Ga5AlP2As4 (R3), at 6 GPa by PBE → average electron effective mass 0.13 m0
iron monosulfide, 2D form, uniaxially strained in-plane by -1.5%, normal to a shortest lattice vector by PBEsol → mean NN distance 2.149 Å, thickness between the outermost atoms 2.451 Å, shortest bond length from S to its first coordination sphere 2.149 Å, maximum first-shell bond length around sulfur 2.161 Å, lateral strain ε_lat (in-plane) 0.982 %
CsCl-type BeNi by LDA → electronic density of states near the Fermi level (within about 0.2 eV) 0.481 states/eV per atom, average vF 4.355 10⁵ m/s
Sn3C2Ge (P3m1), at a pressure of 6 GPa by PBEsol → electronic density of states near the Fermi level (within about 0.4 eV) 0.189 states/eV per atom
NaLiO (F-43m) by r2SCAN+D3(BJ) → theoretical min. direct gap 3.523 eV
AgLaO2 (R-3m), using the KLaO2 cell parameters by HSE06@PBE → theoretical band gap 2.47 eV
Pb2TiMnO6 (P4/mmm), +1% biaxial strain in the (001) plane by PBE → cell length a 3.974 Å, cell length c 7.734 Å, density 8.336 g/cc, mean NN distance 2.105 Å, shortest bond length from Mn to its first coordination sphere 1.885 Å, maximum first-shell bond length around manganese 1.987 Å
NaCl-type indium(II) telluride by LDA (remark: doubtful) → energy relative to the P63/mmc phase -14.30 meV atom⁻¹
cubic LaAlO3 (Pm-3m), +4.5% biaxial strain in the (111) plane by PBEsol → strain energy 58.36 meV atom⁻¹, avg. in-plane stress (+ = tension) 17.84 GPa
L12 LaSn3 (Pm-3m) by PBE → polycrystalline shear modulus in the Voigt-Reuss-Hill approximation 27.17 GPa, isotropic Young's modulus in the Voigt–Reuss–Hill (VRH) scheme 69.85 GPa, stiffness matrix element C11 79.26 GPa, stiffness matrix element C12 41.64 GPa, stiffness matrix element C44 34.77 GPa, Poisson's ratio νH in the Hill approximation 0.285; vs experiment: Young's modulus 64 GPa (nanoindentation), C11 70.5 GPa (295 K, inelastic neutron scattering), C12 42 GPa (295 K, inelastic neutron scattering), C44 33.5 GPa (295 K, inelastic neutron scattering)
Co3Fe (Pm-3m) by PBEsol → mean atomic volume 10.6 A^3/atom
MnZrO3 (R-3), uniaxial strain ∥ [1-100]: +1.6% by rigid-ion Morse (force field) → strain energy 1.888 meV atom⁻¹, uniaxial stress (+ tensile, − compressive) 2.992 GPa
Ca5Fe2V3O14 (P1) by PBE+U → largest atomic spin magnetic moment 3.750 μB
Ag2ZnGeS4 (I-42m) by PBE → harmonic mean of the directional hole effective masses 0.274 m0
Al4P2AsSb (P-42m) by PBE → minimum optical phonon frequency ω_min at the Γ point (imaginary modes negative) 87.23 cm^-1
27R-carborundum, (0001) in-plane biaxial strain of +1% by PBEsol → mean atomic volume 10.5 A^3/atom; vs experiment: unstrained SiC (27-layer polytype, R3m): volume 10.34 Å³/atom (diffraction)
RuPt2Ni (P4/mmm), uniaxial strain ∥ [110]: -3.6% by SCAN → electronic density of states near the Fermi level (within about 0.2 eV) 1.292 states/eV per atom, strain energy 27.79 meV atom⁻¹, uniaxial stress (+ tensile, − compressive) -19.40 GPa
CsCl-type TlI (Pm-3m) by PBEsol → cell length a 4.129 Å, density 7.814 g/cc, mean NN distance 3.576 Å; vs experiment: a = 4.198 Å (CsCl type), density 7.45 g/cm³ (red cubic)
zirconium(I) chloride (P63mc) by PBEsol (remark: doubtful: it includes the strain energy of another functional's geometry) → formation energy -0.99 eV/atom; vs experiment: ZrCl (R-3m): formation enthalpy -63 kcal/mol (single crystal, 298.15 K)
FeCoMnNi (P4mm) by LDA (remark: doubtful) → average vF 2.126 10⁵ m/s
Co3Al5 (Pm), (001) in-plane biaxial strain of -2% by PBEsol → electronic density of states near the Fermi level (within about 0.2 eV) 0.591 states/eV per atom, avg. in-plane stress (+ = tension) -6.725 GPa
NaCl-type silver monochloride, (111) in-plane biaxial strain of +2.4% by GFN1-xTB (tight binding) → mean atomic volume 21.7 A^3/atom; vs experiment: unstrained AgCl (Fm-3m): volume 21.33 Å³/atom (diffraction)
CaHfCo5Ni5 (Cmm2) by PET-OMat-S (machine-learned potential) → mean atomic volume 13.2 A^3/atom
cesium hexaiodohafnate (Fm-3m) by RPBE → theoretical band gap 2.24 eV